At the r²SCAN+rVV10 level, mercury(I) sulfate (No. 13) shows a unit-cell parameter a of 6.309 Å, a unit cell dimension b of 4.366 Å, a lattice constant c of 8.332 Å and a crystallographic angle β of 92.38 °. Experimentally, it has a = 6.277, b = 4.429, c = 8.36 Å (single crystal, 295 K, single-crystal X-ray diffraction, on the paper's own axes).
At the HSEsol level, zinc molybdenum oxide (Zn$_2$Mo$_3$O$_8$) (No. 186) shows a theoretical E$_g$^dir of 2.98 eV. Experimentally, it has a smallest direct gap of 1.9 eV (single crystal, photoelectrochemical photocurrent spectrum).
At the SCAN level, strontium nitrate (No. 205) shows a mean atomic volume of 12.8 A^3/atom. Experiment gives it a volume of 13.09 Å³/atom (diffraction).
At the revPBE level, skutterudite LaOs$_4$Sb$_{12}$ shows a mean atomic volume of 25.0 A^3/atom.
According to SCAN, calcium acetylide (No. 139) has a mean atomic volume of 15.8 A^3/atom. When CaC2 (P-1) is measured, the volume is 16.32 Å³/atom (diffraction).
At the BEEF-vdW level, α-sodium molybdate shows a ΔH$_f$ of -2.13 eV per atom. Experimentally, it has a formation enthalpy of -1466 kJ/mol (powder, 298.15 K, solution calorimetry in NaOH solution).
According to PBE0, alpha-magnesium hydride (at the r2SCAN geometry) has a theoretical band-gap energy of 5.58 eV.
At the DFT-HSE06 level, nickel(II) sulfate (No. 63) shows a spin contribution to the Ni magnetic moment of 1.74 Bohr magnetons. When NiSO4 (Cmcm) is measured, the ordered moment is 2.1 μB (CrVO4 type, for Ni, neutron diffraction).